monoclinic Ba₂V₄Te₃O₁₈ [C2/c]; PBE+D3; lattice constant a: 20.065 Å; lattice constant b: 5.591 Å; lattice constant c: 14.755 Å; cell angle β: 99.01 degrees
zircon-type thulium orthophosphate; vdW-DF2; formation energy: -3.20 eV per atom [expt.: formation enthalpy -1965 kJ/mol (powder, 298.15 K, oxide-melt solution calorimetry)]
monoclinic cadmium tetraphosphide (CdP₄) [P2₁/c]; r2SCAN0; formation energy: -0.16 eV per atom
monoclinic GeP [C2/m]; PBE (remark: it relaxed far from the starting structure); lattice constant a: 17.373 Å; lattice constant b: 3.657 Å; lattice constant c: 10.019 Å; cell angle β: 110.30 degrees [expt.: a = 15.195, b = 3.634, c = 9.194 Å (single crystal, single-crystal X-ray diffraction, on the paper's own axes)]
cubic nickel(II) orthosilicate (Ni₂SiO₄) [Fd3̄m]; HSE06; elastic constant C33: 369 GPa; elastic constant C44: 109 GPa; elastic constant C66: 109 GPa [expt.: C44 106 GPa (spinel, single crystal, 298 K)]
CsGdZnTe3 [Cmcm]; vdW-DF2 (remark: in its own antiferromagnetic order); net magnetic moment: 0.00 μB per atom
omeiite (OsAs₂), at the r²SCAN equilibrium geometry; G0W0 and the Wannier-Mott model, for the lowest exciton, which may be dark or indirect (remark: estimated for the indirect exciton, with the direct one at 1.23 eV, and with the binding by the Wannier–Mott model); computed optical gap: 0.96 eV [expt.: optical gap 0.9 eV (298 K, approximate, diffuse reflectance)]
sodium β-alumina (NaAl₁₁O₁₇); revPBE+D3; elastic constant C33: 255 GPa; elastic constant C44: 37.4 GPa; elastic constant C66: 98.4 GPa [expt.: C33 230 GPa (beta alumina, single crystal, optical interferometry), C44 45 GPa (beta alumina, single crystal, optical interferometry), C66 108 GPa (beta alumina, single crystal, optical interferometry)]